Simulation summary

* rhombohedral magnesium zirconium nitride (MgZrN2) [R-3m, No. 166], -2% (0001) biaxial strain: r2SCAN (remark: without LO-TO splitting) highest zone-center phonon frequency 666 cm-1
* orthorhombic calcium zirconium fluoride (CaZrF6) [Cmme, No. 67]: PBEsol (remark: without LO-TO splitting) highest zone-center phonon frequency 585 cm-1; vs lab value: CaZrF6 (Fm-3m): highest zone-centre phonon = 637 cm⁻¹ (powder, 295 K, micro-Raman)
* hexagonal Ti-Pt-Au-In compound Ti2PtAuIn2 [P-6m2, No. 187]: HSE06 (remark: without LO-TO splitting) highest zone-center phonon frequency 260 cm-1
* cubic Zn-Ga compound ZnGa7 [Fm-3m, No. 225]: HSE12 (remark: without LO-TO splitting) highest zone-center phonon frequency 165 cm-1
* rhombohedral Ba-Ir-Cu compound Ba2IrCu [R3m, No. 160], +0.75% (0001) biaxial strain: r2SCAN (remark: without LO-TO splitting) highest zone-center phonon frequency 175 cm-1
* orthorhombic SnCdPAs [I212121, No. 24]: PBEsol (remark: without LO-TO splitting) highest zone-center phonon frequency 317 cm-1
* cubic cesium arsenide (Cs3As) [Fm-3m, No. 225]: r2SCAN (remark: without LO-TO splitting) highest zone-center phonon frequency 80 cm-1
* Sr2P2O7 [C2/m], +3.38% shear strain between [001] and [010]: r2SCAN+D4 (remark: without LO-TO splitting) highest zone-center phonon frequency 1109 cm-1
* Hf2SnSSe5 [P3m1], +1.6% uniaxial strain along [11-20]: r2SCAN+D3(BJ) (remark: without LO-TO splitting) highest zone-center phonon frequency 297 cm-1
* hexagonal ordered CaSe0.5Te0.5 [P-6m2, No. 187]: PET-OMAD-S (machine-learned potential) (remark: without LO-TO splitting) highest zone-center phonon frequency 224 cm-1
* monoclinic calcium tungsten oxide (CaWO4) [P2/c, No. 13]: r2SCAN (remark: without LO-TO splitting) highest zone-center phonon frequency 907 cm-1; vs lab value: CaWO4 (I41/a): highest zone-centre phonon = 911 cm⁻¹ (room-temperature Raman scattering)
* trigonal tin scandium sulfide (Sn2Sc2S5) [P-3m1, No. 164]: r2SCAN+rVV10 (remark: without LO-TO splitting) highest zone-center phonon frequency 337 cm-1